We ran r2SCAN on Cu6S8SnW (#115) and found that its V/N is 19 Å^3/atom. When ScSiV (#129) is calculated with PBE, the V/N is 17 Å^3/atom. When Cl2·H2O (#4) is calculated with r²SCAN+D4, the V/N is 17 Å^3/atom. When L21 Cu2InZr is calculated with r2SCAN, the V/N is 16 Å^3/atom. As measured, it has a volume of 16.15 Å³/atom (diffraction). When calcium hydride iodide (#129) is calculated with r²SCAN+rVV10, the V/N is 23 Å^3/atom. Measurements on it find a volume of 24.70 Å³/atom (diffraction). We ran PBE on CsPb2F5 (I4/mcm) and found that its V/N is 22 Å^3/atom. When OsPTi (#62) is calculated with r2SCAN, the V/N is 14 Å^3/atom. We ran r2SCAN on MoO5Si (#85) and found that its V/N is 12 Å^3/atom. We ran vdW-DF-cx on CaS2Sn (#59) and found that its V/N is 24 Å^3/atom. We ran PBE on Cs2ZrWN4 (I-4) and found that its V/N is 22 Å^3/atom. When Co4Ga2WZr (#166) is calculated with r2SCAN, the V/N is 13 Å^3/atom. When potassium tetrafluoroborate (#9) is calculated with PBE, the V/N is 17 Å^3/atom. In experiments on KBF4 (Pnma), the volume is 13.97 Å³/atom (diffraction). When B14Ca3Si2 (#139) (ISPIN = 1) is calculated with r2SCAN, the V/N is 11 Å^3/atom. When sodium bismuth titanate (#225) is calculated with r2SCAN, the V/N is 12 Å^3/atom. We ran r2SCAN on NaMgAlF6 (C2/m) and found that its V/N is 12 Å^3/atom. When Ag3NSeO3 (R3c) is calculated with r2SCAN, the V/N is 15 Å^3/atom.